compound  symmetry  case  functional  volume per atom [Å3/atom]  experiment
rock-salt PbSe  Fm-3m  -  r2SCAN+rVV10  29  volume 28.71 Å³/atom (diffraction)
Li5BiO4  P21/m  -  r2SCAN  11  -
Na<sub>2</sub>GeO<sub>3</sub>  #12  -  r2SCANh  10  Na2GeO3 (Cmc21): volume 13.78 Å³/atom (diffraction)
HgSe  #148  -  r2SCAN  35  HgSe (F-43m): volume 28.07 Å³/atom (diffraction)
AuScLiSi<sub>2</sub>  #119  -  r2SCAN  16  -
BiK<sub>2</sub>BS<sub>4</sub>  #11  -  r2SCAN+rVV10  26  -
Ni<sub>3</sub>Na<sub>2</sub>O<sub>5</sub>  #12  -  r2SCAN+U  10  -
UNBr  #67  -  r2SCAN+rVV10  21  UNBr (P4/nmm): volume 20.61 Å³/atom (diffraction)
CaBa<sub>3</sub>As<sub>3</sub>  #161  nonmagnetic calculation  HSEsol  32  -
Al<sub>3</sub>AgTe<sub>5</sub>  #20  -  r2SCAN  32  -
MnLa<sub>3</sub>N<sub>4</sub>H  #140  -  r2SCAN  14  -
GeAs2Te  R3m  -  r2SCAN+rVV10  25  -